crystal & symmetry & system & method & result & measured \\
\hline
ordered TlOCl₀.₅Br₀.₅ & Pmm2, No. 25 & - & MACE-MPA-0+D3(BJ) (machine-learned potential) & V/N 23.3 Å³ per atom & - \\
In₂S₃ & Cc, No. 9 & -1.5% uniaxial deformation along [010] & MACE-MPA-0 (machine-learned potential) & strain energy 0.579 meV/atom; stress along the uniaxial loading direction (positive for tension) -0.450 GPa & - \\
C6H8Cl2N2Pd & P2/c & -1% biaxial strain in the (010) plane & DFT-HSE06 & theoretical band-gap energy 2.78 eV & - \\
Ba₂Bi₂O₅ & P2₁/c, No. 14 & - & DFT-HSE06 & theoretical band-gap energy 2.94 eV & - \\
GeSc2Se2Te2 & R-3m & - & HSE12s & electronic density of states near the Fermi level (within about 0.2 eV) 0.500 states/eV per atom & - \\
CoPdGe₂Si₂ & R3̄m, No. 166 & - & DFT-r2SCAN & theoretical band-gap energy 0.00 eV & - \\
LaNi₂GeSb & P4/nmm, No. 129 & - & PET-OMat-S (machine-learned potential) & bulk modulus B 103 GPa & - \\
C₁₈H₄F₄N₄S₄ & P1̄, No. 2 & at 3 GPa & PET-MAD-S 1.6+D3(BJ) (machine-learned potential) & V/N 10.4 Å³ per atom & C18H4F4N4S4 (P-1) at ambient pressure: volume = 12.15 Å³/atom (93 K, diffraction) \\